DFT results

At the PET-OMat-S (machine-learned potential) level, NbW3C4 (Imm2) shows a volume of 11 Å³/atom. According to PBE, PdAg2 (C2/m) has a theoretical band gap of 0.0 eV. According to PBEsol, Zn2AsI (P3m1) has a bulk modulus of 31 GPa. According to r2SCANh, tin monocarbide (SnC) (P6_3mc) has a theoretical widest gap near the Fermi level of 1.603 eV and a theoretical gap between filled and empty levels of 1.603 eV. At the PBEsol level, cobalt incorporated on the nickel sublattice in AgNiAl (I4mm) (1-in-9 replacement) (remark: doubtful: it includes the strain energy of another functional's geometry) shows a substitution energy of 0.6 eV. At the PBEsol level, aluminum incorporated on the germanium sublattice (next to 3 Ge and 1 Sn) in SnGeSi (P3m1) (1-in-8 replacement) shows a density of states within about 0.4 eV of the Fermi level of 0.134 states/eV per atom. At the PBEsol level, bismuth incorporated on the antimony sublattice (site 4 of 4) in ordered Ba0.5Ca0.5Sb2 (Pm) (1-in-16 replacement) (remark: doubtful: it includes the strain energy of another functional's geometry) shows a substitution energy of 0.1 eV. At the PET-MAD-S 1.6 (machine-learned potential) level, the (100) surface of lutetium nickel borocarbide (LuNi2B2C) (I4/mmm) (6.9 Å slab) shows a surface energy of 2.4 J/m2. At the RPBE+D3 level, a sheet of Al2SeS (P-3m1) (1 layer) shows a theoretical smallest direct gap of 2.761 eV. At the PBE level, RuFe2Ni (P4/mmm) shows a density of states within about 0.2 eV of the Fermi level of 1.697 states/eV per atom, a spin polarisation near the Fermi level of -24.12 %, a shear modulus (Hill average) of 41.75 GPa, a Young's modulus (Hill average) of 114.1 GPa, an elastic constant C11 of 199.9 GPa and an elastic constant C12 of 186.6 GPa. At the r2SCAN+D3(BJ)-ATM level, carbon incorporated on the nitrogen sublattice (next to 1 Hf, 1 Ti and 4 Zr) in ordered Hf0.2Zr0.4Ti0.4N (Cm) (1-in-15 replacement) (remark: doubtful: it includes the strain energy of another functional's geometry) shows a substitution energy of 1.7 eV. According to PBE, Ta2Nb2CN3 (010) (C2/m) (7.5 Å slab) has a work function of 4.1 eV. According to PBEsol, a neutral aluminum vacancy defect (site 2 of 2) in defect chalcopyrite cadmium aluminum sulfide (35-atom supercell, referenced to the pure elements) has a formation energy of 6.7 eV. At the LDA level, ordered Hf0.5Zr0.5NbN2 (Pmm2) (remark: doubtful: it includes the strain energy of another functional's geometry) shows an energy of mixing from HfNbN2 and ZrNbN2 in the P-6m2 structure of 0.503 meV/atom. According to r²SCAN, Ti4FeCo3 (Im-3m) (remark: doubtful: it includes the strain energy of another functional's geometry) has an energy of mixing from TiFe and TiCo in the Pm-3m structure of -5.767 meV/atom. According to HSE06, the (001) surface of rock-salt RbCl (Fm-3m) (13.1 Å film) has an electron affinity of 0.9 eV. In experiments on RbCl (Fm-3m), the electron affinity is 0.5 eV (film, photoelectric yield with synchrotron radiation).